The (001) surface of YP (space group Fm-3m) (11.2 Å film) was studied in rev-vdW-DF2 (remark: doubtful: it includes the strain energy of another functional's geometry), where its surface energy equals 0.96 J/m2.

ScPb2NbO6 (space group Amm2) was studied in PBE0, where its theoretical widest gap near the Fermi level equals 4.582 eV and its theoretical gap between filled and empty levels equals 4.582 eV. In experiments on ScPb2NbO6 (alloy, Pm-3m), the band gap is 3.2 eV (optical absorption edge).

A neutral Ga-on-In antisite in InGaO3 (space group R3c) (40-atom cell, from the pure elements) was studied in SevenNet-l3i5 (machine-learned potential), where its formation energy equals -0.42 eV.

Within PBEsol, MnCo3B4 (space group Pm) is found to have a density of 7.453 g/cm³, a mean distance to the nearest neighbour of 1.952 Å, a lattice constant a of 3.915 Å, a lattice constant b of 3.020 Å, a lattice constant c of 5.182 Å and a β of the conventional cell of 90.40 °.

MgCd4Se5 (space group Cm) was studied in HSE06@PBE, where its theoretical widest gap near the Fermi level equals 1.504 eV and its theoretical gap between filled and empty levels equals 1.504 eV.

Within HSE06@PBE, a nanosheet of Sb4Se3Te3 (space group Cm) (layer number N = 1) is found to have a theoretical band gap of 1.12 eV. Measurements on bulk Sb2Se1.5Te1.5 (alloy) find an optical gap of 0.09 eV (optical properties).

Within PBE+D3(BJ), MoW2S6 (space group Cm) is found to have a density of 6.994 g/cm³, a mean distance to the nearest neighbour of 2.404 Å, a lattice constant a of 5.467 Å, a lattice constant b of 9.470 Å, a lattice constant c of 6.286 Å and a β of the conventional cell of 106.9 °.

A (11-20) thin film of tungsten mononitride (thickness ≈ 7 Å, Ta substituted for the outermost W) was studied in PBE, where its density of states within about 0.2 eV of the Fermi level equals 0.492 states/eV per atom.

The (010) face of calcium orthostannate (space group Pbam) (4.8-Å-thick slab) was studied in PBEsol, where its theoretical smallest direct gap equals 2.709 eV. When bulk Ca2SnO4 (Pbam) is measured, the band gap is 5.05 eV.

The point defect Br_Cl in strontium chloride (space group Pnnm) (1 out of 16) was studied in PBEsol, where its lattice constant a equals 6.661 Å, its lattice constant b equals 6.664 Å, its lattice constant c equals 4.458 Å, its mean distance from the doped site to its 3 nearest neighbours equals 3.006 Å and its change in volume per atom equals 1.184 %.

Within HSE06@PBE, the (11-20) surface of MgCdTe2 (space group R3m) (4.6 Å film) is found to have an ionization energy of 6.15 eV.

The point defect In_Sc in Sc2AgGeN4 (space group P-6m2) (1 out of 8) was studied in LDA (remark: doubtful), where its density of states within about 0.4 eV of the Fermi level equals 0.223 states/eV per atom.